DFT results

## Ni3ZnB2 (space group C2/m, monoclinic)
r²SCAN results
Ni d-band centre (occupied states only): -2.62 eV

## K2Se2S (space group Cmc21, orthorhombic), treated as non-magnetic
r²SCAN results
formation energy per atom: -0.93 eV/atom

## α-gallium germanium telluride
r2SCAN+rVV10 results
shear modulus G: 21 GPa
modulus of elasticity: 52 GPa

## Cs2MoICl5 (space group C2, monoclinic)
r2SCAN+U+rVV10 results
mass per unit volume: 3.80 g/cm3
signed distance to the hull of all other phases (positive above): 61 meV atom⁻¹

## PbCl2-type stannous chloride
r2SCAN+rVV10 results
formation energy per atom: -1.21 eV/atom
measured: formation enthalpy = -328 kJ/mol (298 K)

## marcasite-type iron diphosphide (space group Pnnm, orthorhombic)
HSE results
calculated band-gap energy: 1.57 eV
measured: band gap = 0.37 eV

## 2H-WSe2 (space group P63/mmc)
r2SCAN+D4 results
calculated monolayer E_g,dir − E_g: 0.00 eV
ionisation energy of a free-standing layer: 5.32 eV
vacuum-level shift from one side of a freestanding layer to the other: 0.00 eV
calculated bandgap difference ΔE_g (isolated layer minus bulk crystal): 0.52 eV
areal magnetization of an isolated monolayer: 0 μB per nm²

## PaXeF9 (space group P1, triclinic)
r2SCAN+D4 results
mean atomic volume: 15.2 Å³ per atom